First-principles data

Ti2FeAuCo2Al2 (P-4m2), +0.75% (001) biaxial strain | PBEsol+DMFT | largest persistent d-electron local moment in the paramagnet 0.749 μ_B | largest instantaneous d-shell magnetic moment 1.691 μ_B | quasiparticle mass renormalisation 1.943
W2TiS5Te (Cm), -1% (001) biaxial strain | GFN1-xTB (tight binding) (remark: doubtful: it relaxed to a cell whose proportions differ from the given one's by over 8%) | computed lowest direct band-gap energy E_dir 0.227 eV
FeCoPdNi (P2/m), +1% (001) biaxial strain | AM05 | total magnetic moment per atom 1.37 μB/atom [expt.: unstrained FeCoPdNi (alloy, Fm-3m): saturation moment per atom = 1.453 μB (50 K, isothermal magnetization)]
ordered In0.5Al0.5Se (R-3m) | MS2 | density of states within about 0.2 eV of the Fermi energy 0.091 states/eV per atom
YGaCO (P6_3mc) | SevenNet-l3i5 (machine-learned potential) | C44 72.02 GPa | Poisson's ratio (Hill) 0.299 | isotropic aggregate V_P 6.719 km s⁻¹ | S-wave velocity of the polycrystalline material 3.595 km s⁻¹ | Debye temperature (elastic) 496.7 K
HfZr2Ni4Ge4 (Immm) | r2SCAN | Debye temperature (elastic) 436.2 K
Ag2Al2S2TeSe (P1), P1 atomic arrangement with 50% mixed pairs | LAK (remark: doubtful: it includes the strain energy of another functional's geometry) | ΔH_f -0.56 eV per atom
Zr3AlN (Cmcm) | HSEsol | density of states within about 0.2 eV of the Fermi energy 0.382 states/eV per atom